Computed values

PbSnO3 [R-3], at 6 GPa by OFR2 => computed minimum direct band gap 2.815 eV [lab value: PbSnO3 (Fd-3m) at ambient pressure: band gap 2.8 eV (powder, UV-vis diffuse reflectance)]
Sr4AuZn3 [Pmm2, orthorhombic], biaxially strained by -3% in the (001) plane by HISS+SOC => DOS near EF (about ±0.2 eV) 0.651 states/eV per atom
Cu2GeSe3 [Cmc21], -1% biaxial strain in the (010) plane by DFT (r2SCAN) => volume per atom 21.3 Å³ per atom [lab value: unstrained Cu2GeSe3 (Cc): volume 21.48 Å³/atom (293 K, diffraction)]
Hf3S [P6_322, hexagonal] by DFT (r2SCAN) => lowest optical-branch frequency at the BZ center (negative for an imaginary mode) 47.68 cm^-1
SrMnZnAs [P4/nmm, tetragonal] by HISS (remark: doubtful) => volume per atom 25.4 Å³ per atom
MgHfTiO5 [Cmc21], +2.4% biaxial strain in the (001) plane by DFT (r2SCAN) => volume per atom 12.6 Å³ per atom
GaAl5SbAs5 [Pmm2, orthorhombic] by GFN1-xTB (tight binding) (remark: without LO-TO splitting) => highest optical phonon frequency at Γ 378 cm^-1
ZnBiNO [P4/nmm, tetragonal], at 12 gigapascals by DFT (LDA) => volume per atom 12.3 Å³ per atom